- triclinic perovskite bismuth nickel oxide: PBE+U net magnetic moment μ 0.00 μB/atom
- tetragonal Pb5SSeTe3 (#107), -0.8% axial strain in the [001] direction: GFN1-xTB (tight binding) volume 27.9 Å3/atom
- trigonal W2Mo2SeTe7 (#156): rev-vdW-DF2 electron band mass 0.56 m_e
- trigonal In4Te2SeS (#156), (0001) in-plane biaxial strain of -4.5%: PBE+D3(BJ) electron band mass 0.09 m_e
- orthorhombic nickel monosilicide (#62), under 5 GPa: DFT-PBEsol volume 11.5 Å3/atom [measured: NiSi (Pnma) at ambient pressure: volume 12.10 Å³/atom (diffraction)]
- monoclinic Hg2STe (#8): DFT-PBE mass density 7.335 g/cm^3, mean nearest-neighbour distance 2.683 angstrom, cell parameter a 16.57 angstrom, unit-cell parameter b 4.479 angstrom, unit-cell edge length c 7.731 angstrom, conventional unit-cell parameter β 117.7 deg
- trigonal tellurium (#152): DFT (r2SCAN) (remark: without LO-TO splitting) highest-frequency Γ mode without LO–TO splitting 142 cm⁻¹ [measured: highest zone-centre phonon 144 cm⁻¹ (crystalline tellurium (helical chains), Raman spectroscopy)]
- MnPS3, sheet, on the lattice of MnPSe3: DFT (LDA) maximum site-projected spin moment 3.937 μB
- zinc-blende tin monocarbide: DFT (r2SCAN) volume 16.1 Å3/atom
- monoclinic Hf3TiN4 (#12), (010) biaxial strain, ε_∥ = +1.5%, ε_⊥ = 0: DFT-PBE calculated band-gap energy 0.00 eV
- rhombohedral MgZnO2 (#160), (10-10) biaxial strain, ε_∥ = +2%, ε_⊥ = 0: DFT-PBE (remark: without LO-TO splitting) highest-frequency Γ mode without LO–TO splitting 500 cm⁻¹
- tetragonal ZrTiN2 (#123), (001) in-plane biaxial strain of -2.4%: DFT-PBEsol volume 10.3 Å3/atom